- Ti6TaBi [Amm2]: DFT-r2SCAN elastic stiffness constant C11 169 GPa, elastic stiffness constant C12 105 GPa, elastic stiffness constant C13 56.2 GPa, elastic stiffness constant C22 140 GPa, elastic stiffness constant C23 89.3 GPa, elastic stiffness constant C33 188 GPa
- Er3Fe5O12 garnet: r2SCAN+U total magnetic moment μ_tot excluding 4f electrons 5 μB per formula unit, non-4f contribution to the magnetisation 0.25 T
- SrHfCl6 [R-3]: DFT-HSE06 calculated electronic band gap 5.50 eV
- Cu2ZnGeTe4 [I-42m]: r2SCAN+rVV10 electric field gradient (EFG) Vzz at tellurium nuclei 43.7 ×10²¹ V/m², quadrupole asymmetry parameter for tellurium 0.40
- WPd4Au [Pmmm]: DFT-r2SCAN g(EF) 0.53 per eV per atom
- Au2BiP2 [C2/m]: DFT-r2SCAN P 3p orbital occupancy per atom 3.6, band center ε_3p − E_VBM of occupied P states -4.09 eV
- Y2InSi2 [P4/mbm]: DFT-r2SCAN absorptive part of the interband relative permittivity at 0.5 eV 37, absorptive part of the interband relative permittivity at 0.75 eV 31, absorptive part of the interband relative permittivity at 1 eV 25, absorptive part of the interband relative permittivity at 1.25 eV 21, absorptive part of the interband relative permittivity at 1.5 eV 23, absorptive part of the interband relative permittivity at 2 eV 24
- CuFe(PO4)2 [R3]: r2SCAN+U effective mass of electrons in the (001) plane 7.1 m0, electron m* (∥ c) 3.4 m0
- Na2MgCrH6 [P4/mmm]: DFT-r2SCAN plasma frequency 2.66 eV, root mean square (RMS) electron velocity on the Fermi surface 6.61 ×10⁵ m/s, interconnect figure of merit ρλ 48.0 ×10⁻¹⁶ Ω m², lowest plasma frequency ωp 0.10 eV, ħω_p (max) 3.26 eV, ρλ product along the best axis 32.0 ×10⁻¹⁶ Ω m²
- YBi7Ti6O24 [P1]: DFT-r2SCAN splitting of the top two valence bands 0.27 eV
- C7H5CuN4S [P2_1/c]: r2SCAN+rVV10 average Bader charge of Cu 0.67 e, average Bader charge of C 0.14 e, average Bader charge of N -0.47 e, average Bader charge of H 0.07 e, average Bader charge of S -0.08 e
- Mg4RhCu [P4/mmm]: DFT-r2SCAN shortest Mg–Rh distance 2.67 Å, shortest Mg–Cu distance 2.71 Å
- SrRuOsO6 [P312]: DFT-r2SCAN energy above the convex hull 0.0 meV atom⁻¹, energy of cohesion 5.38 eV per atom, ρ_calc 6.32 g cm⁻³, formation energy with SOC -1.684 eV per atom
- KSi2BO6 [P212121]: r2SCAN shifted to the HSE06 gap long-wavelength limit of the optical refractive index n∞ 1.55, high-frequency dielectric constant 2.41, refractive index at a wavelength of 589 nm 1.56, birefringence Δn at long wavelengths 0.001, Δn(589 nm) 0.001, Abbe number Vd 92 [measured: refractive index = 1.563 (at 589 nm, middle principal value, immersion)]
- MnNiRhGa [F-43m]: DFT-r2SCAN average volume per atom 13.0 Å³ per atom
- UI2Cl [Cmcm]: r2SCAN+rVV10 shifted to the HSE06 gap long-wavelength limit of the optical refractive index n∞ 2.22, high-frequency dielectric constant 4.92, refractive index at a wavelength of 589 nm 1.91, birefringence Δn at long wavelengths 0.331, Δn(589 nm) 0.866, direct-transition absorption onset at α = 1 × 10⁴ cm⁻¹ 1.77 eV